First-principles data

[GGA-PBE] orthorhombic LaInO3 in Pnma: calculated least direct gap = 2.73 eV
[rVV10] olivine-type Al₂BeO₄: energy of formation = -3.14 eV per atom [lab value: formation enthalpy -2300.8 kJ/mol (chrysoberyl, 298.15 K)]
[r2SCANh] wurtzite CdS: calculated band gap = 2.22 eV [lab value: band gap 2.42 eV (wurtzite, at Γ)]
[PBEsol with its own U and V] Fe₅O₁₂Y₃ garnet, on the r2SCAN+U structure: spin moment of Fe = 3.91 μB [lab value: ordered moment 3.75 μB (garnet, for Fe, octahedral (a) site, polarized neutron diffraction)]
[GGA-PBE] rhombohedral TiF3 in R-3c: volume = 15.3 Å³ per atom [lab value: volume 14.53 Å³/atom (diffraction)]
[PBE0] CdI2-type GeI₂: energy of formation = -0.33 eV per atom [lab value: formation enthalpy -92 kJ/mol (298 K)]
[PET-OMAD, Reuss's bound at 300 K, on a structure that the potential relaxed and DFT didn't] 211 MAX phase AlCV₂: bulk modulus = 161 GPa [lab value: bulk modulus 152 GPa (sound velocities)]
[LDA] GdS₃Sc in Pnma, #62: volume = 20.1 Å³ per atom [lab value: volume 21.24 Å³/atom (diffraction)]
[PET-MAD, Reuss's bound at 300 K, on a structure that the potential relaxed and DFT didn't] CCsNS in Pnma, #62: bulk modulus = 9 GPa [lab value: bulk modulus 13.2 GPa (adiabatic)]
[optB86b-vdW] trigonal Ge₂Sr: energy of formation = -0.56 eV per atom
[revTPSS] UAl3 in Pm-3m: volume = 19.0 Å³ per atom [lab value: volume 19.23 Å³/atom (diffraction)]
[BLYP] chalcopyrite AlCuTe₂: lattice constant a = 6.220 Å, lattice constant c = 12.329 Å [lab value: a = 5.96 Å (chalcopyrite, 300 K)]
[revTPSS] pyrite-type NiSe₂ in Pa3̄, #205: spin moment of Ni = 0.00 μB
[rev-vdW-DF2] rock-salt BrRb: energy of formation = -1.80 eV per atom [lab value: formation enthalpy -394.59 kJ/mol, or -2.0448 eV/atom (298 K)]
[BLYP] P₂S₈Zn₃ in P4̄n2, #118: lattice constant a = 8.109 Å, lattice constant c = 9.409 Å [lab value: a = 7.823, c = 9.053 Å (diffraction)]
[optB88-vdW] 1T-Se₂V: spin moment of V = 0.68 μB
[vdW-DF3-opt2] scheelite-type F₄GdLi: volume = 12.4 Å³ per atom
[BEEF-vdW] rock-salt RbCl in Fm-3m: energy of formation = -2.13 eV per atom [lab value: formation enthalpy -435.4 kJ/mol (B1, 298.15 K)]
[HSEsol] CsNO3 in P31: volume = 17.2 Å³ per atom [lab value: volume 17.70 Å³/atom (diffraction)]
[rev-vdW-DF2] tetragonal BaMoO₄: energy of formation = -2.71 eV per atom [lab value: formation enthalpy -1507.5 kJ/mol (298 K)]
[vdW-DF-cx] PrPt in Pnma, #62: energy of formation = -1.09 eV per atom [lab value: PrPt (Cmcm): formation enthalpy -206.9 kJ/mol, or -1.072 eV/atom (298 K, high temperature calorimetry)]
[PBE+D3] rutile-type CrO₂: volume = 9.5 Å³ per atom [lab value: volume 9.50 Å³/atom (diffraction)]
[r2SCAN+D3] CsCl-type AuEr: lattice constant a = 3.516 Å [lab value: a = 3.535 Å (CsCl type, 298 K)]
[MACE-MPA-0 (a learned potential that was trained on PBE), at its own relaxed structure and not DFT's] rock-salt BaS: energy of formation = -2.08 eV per atom [lab value: formation enthalpy -440 kJ/mol (NaCl type (B1), 298 K)]